DFT results

GGA-PBEsol gives L12 Ni3Fe in Pm-3m a mean atomic volume of 11 Å³ per atom. Measurements on it find a volume of 11.14 Å³/atom (diffraction).
GGA-PBE predicts that HfZr$_3$O$_8$ (hafnium zirconium oxide) in P1, No. 1 has a mean atomic volume of 12 Å³ per atom.
rigid-ion Morse (force field) predicts that ZrTiO$_4$ (zirconium titanium oxide) in Pmma, No. 51 has a mean atomic volume of 13 Å³ per atom.
GGA-PBEsol predicts that beta-Na$_3$PS$_4$ has a mean atomic volume of 21 Å³ per atom. Measurements on Na3PS4 (P-421c) find a volume of 21.44 Å³/atom (300 K, diffraction).
GGA-PBE predicts that SnGeBiSb$_3$Te$_8$ in Pm, No. 6 has a mean atomic volume of 32 Å³ per atom.
PET-OMat-S (machine-learned potential) predicts that Ba$_2$SeS in P4/mmm, No. 123 has a mean atomic volume of 36 Å³ per atom.
DFT-LDA gives InAl2As3 in I-4m2 a mean atomic volume of 24 Å³ per atom.
r2SCAN meta-GGA gives SnSiO$_4$ in C222$_1$, No. 20 a mean atomic volume of 16 Å³ per atom.